DFT results

compound & symmetry & system & method & calculated bandgap [eV] & measured \\
\hline
monoclinic ordered GaP₀.₈₇₅As₀.₁₂₅ & Cm & - & rSCAN & 0.93 & - \\
HfSnO4 & Cmmm & -1.5% uniaxial strain along [010] & HSE06@PBE & 3.95 & - \\
HfTi2SiO8 & Pm & +3% uniaxial strain along [010], other dimensions held & r2SCAN & 2.14 & - \\
MgCdF4 & Cmmm & +1% biaxial strain in the (001) plane, other dimensions held & HSE06@PBE & 6.24 & - \\
ZrAgZnC2 & I-4m2 & -1.6% biaxial strain in the (001) plane & revPBE & 0.00 & - \\
tetragonal Ti₂PbBaO₆ & I4mm & - & HSE06 & 3.15 & - \\
SnGeO4 & - & sheet, -1.6% uniaxial strain along a shortest lattice vector & HSE06 & 4.84 & - \\
MgCdSn2O6 & R3 & +5.4% shear strain between [11-20] and [0001] & HSE06@PBE & 3.11 & - \\
K3Cl2Br & I4/mmm & - & PBE0@PBE & 6.77 & - \\
trigonal B₃P₂As & P3m1 & - & PBE0@PBE & 2.42 & - \\
hexagonal NbHfN₂ & P-6m2 & cell parameters taken from HfMoN₂ & LAK & 0.00 & - \\
Cu2InScO4 & C2/m & - & AM05+U & 1.67 & - \\
rhombohedral VTaB₂ & R-3m & cell parameters taken from TaVC₂ & LDA & 0.00 & - \\
rhombohedral GaCuAsCl & R3m & - & PBEsol+D3(BJ) & 0.00 & - \\
W2S3Se & - & sheet, +1% uniaxial strain along a shortest lattice vector & PBE & 1.69 & - \\
orthorhombic PbSc₂S₄ & Pnma & uniaxially strained by +3% along [001] & HSE06 & 2.55 & - \\
rock-salt caesium bromide & - & - & GW (G₀W₀@PBE) & 6.66 & CsBr (Pm-3m): band gap = 7.3 eV \\
orthorhombic ordered Hf₀.₂₅Zr₀.₂₅Ti₀.₅O₂ & Pmmm & +1% (001) biaxial strain & HSEsol & 3.25 & - \\
monoclinic diantimony trisulfide & C2/m & - & PBE0@PBE & 2.00 & Sb2S3 (orthorhombic): band gap = 1.7 eV (0 K, approximate) \\
trigonal Zn₂MgO₃ & P3m1 & - & GW (G₀W₀@PBE) & 2.50 & Zn2MgO3 (alloy, P63mc): band gap = 3.99 eV (film, optical transmission) \\
monoclinic ordered Hg₀.₂₅Cd₀.₇₅S & Pm & external pressure of 4.5 GPa & HSE06@PBE & 1.76 & - \\
BaSrTi2O6 & Fm-3m & - & HSE06 & 3.32 & Ba0.5Sr0.5TiO3 (alloy, Pm-3m): optical gap = 3.05 eV (film, spin-coated at 5500 rpm on Si, annealed at 850 C, Tauc plot from reflectance) \\
orthorhombic ordered Hf₀.₅Zr₀.₅WP₂ & Pmm2 & -2.25% (010) biaxial strain & PBE & 0.00 & - \\
β-Si3N4 & P63/m & at 3 GPa & HSE06@PBE & 5.83 & Si3N4 (amorphous) at ambient pressure: band gap = 5.0 eV (stoichiometric) \\
K2NiF4-type MoSr₂O₄ & - & uniaxially strained by +2.4% along [100], zero transverse strain & PBEsol & 0.00 & unstrained MoSr2O4 (I4/mmm): band gap = 0 eV (a metal, no gap) \\
trigonal Ge₂ScGaTe₅ & P3m1 & - & rev-vdW-DF2 & 0.00 & - \\
orthorhombic indium(II) sulfide & - & -2.25% (001) biaxial strain & LDA (VWN) & 0.75 & unstrained InS (orthorhombic, Pnnm): band gap = 2.11 eV (single crystal, 10 K, optical absorption) \\
trigonal GaBP₂ & P3m1 & under biaxial strain of +1.6% in the (0001) plane, other dimensions fixed & HSE06@PBE & 1.18 & - \\
tetragonal CuBiSeO & P4/nmm & - & PBE & 0.27 & band gap = 0.82 eV (ZrSiCuAs type) \\
orthorhombic Si₂GeO₆ & C222 & - & LAK & 5.21 & - \\
Ag2CdGeO4 & P-3m1 & - & PBE+D3(BJ) & 0.00 & - \\
cubic ordered Al₀.₂₅Ga₀.₇₅P & P-43m & -1.5% (001) biaxial strain & PBEsol & 1.32 & - \\